Computed values

At the GGA-PBEsol level, Zr₂MoCN (C2) shows a softest optical mode frequency at q = 0 (negative if unstable) of 131.9 cm⁻¹, an electron-phonon coupling parameter of 0.387 and an electron mean free path (EMFP) at room temperature of 3.973 nm.
At the GGA-PBEsol level, PdPtSn₄ (P4/mmm) (remark: without LO-TO splitting) shows an ω_max(Γ) of 167 cm⁻¹.
At the HSE level, MoAlB₄ (P6/mmm) (remark: without LO-TO splitting) shows an ω_max(Γ) of 889 cm⁻¹.
At the HSE level, Pb₂C (I4̄m2) shows a softest optical mode frequency at q = 0 (negative if unstable) of -34.16 cm⁻¹.
According to r²SCAN, ZnSnO3 (R32) has an a-axis length of 5.264 Å, a lattice parameter c of 14.22 Å, a ρ of 6.779 g/cm3 and a mean distance to the closest neighbouring atom of 2.026 Å.
According to DD-RSH-CAM, ScInS3 (P21/m) (-0.75% uniaxial strain along [010]) has a computed Eg^dir of 3.487 eV.
At the HSE06+D3 level, ZrS₂ (P6₃mc) shows an a-axis length of 3.663 Å, a lattice parameter c of 12.12 Å, a ρ of 3.665 g/cm3, a mean distance to the closest neighbouring atom of 2.556 Å, a shortest S–neighbor distance in the first coordination shell of 2.556 Å and a largest S–ligand distance in the first coordination shell of 2.556 Å. When ZrS2 (hexagonal, P-3m1) is measured, the density is 3.87 g/cm³.
At the r²SCAN level, Hf₃Rh₂Cu (P4/mmm) shows an a-axis length of 3.264 Å, a lattice parameter c of 9.598 Å, a ρ of 13.07 g/cm3, a mean distance to the closest neighbouring atom of 2.805 Å and a mean bond length at the Hf site for 8-fold coordination of 2.808 Å.
At the r²SCAN level, Al₄N₃P (P3m1) shows an a-axis length of 3.272 Å, a lattice parameter c of 10.76 Å, a ρ of 3.011 g/cm3, a mean distance to the closest neighbouring atom of 1.943 Å, a shortest Al–neighbor distance in the first coordination shell of 1.894 Å and a largest Al–ligand distance in the first coordination shell of 1.962 Å.
At the PBEsol+SOC level, Fe₂Co₃Ge (P3̄m1) (-1% uniaxial strain along [0001]) shows a net magnetization of 1.67 μB/atom.
According to rSCAN, Al₃PAs₂ (P3m1) has a directionally averaged hole effective mass (harmonic mean) of 0.301 m₀.
At the GGA-PBEsol level, MgHgSeTe (P3m1) shows a cell volume per atom of 30.6 Å³ per atom.
At the rVV10 level, V₂TiS₅Te (P3m1) shows a softest optical mode frequency at q = 0 (negative if unstable) of 18.38 cm⁻¹.
According to GGA-PBEsol, MgTiO₃ (Cmcm) has a me* of 1.10 m₀.
According to r²SCAN, Y2O3 (Pbcn) has a cell volume per atom of 14.1 Å³ per atom. In the lab, Y2O3 (Ia-3) shows a volume of 15.07 Å³/atom (298 K, diffraction).
At the PET-OMAD-S (machine-learned potential) level, Mg4CdTe5 (I-4m2) shows a formation enthalpy of -0.74 eV per atom.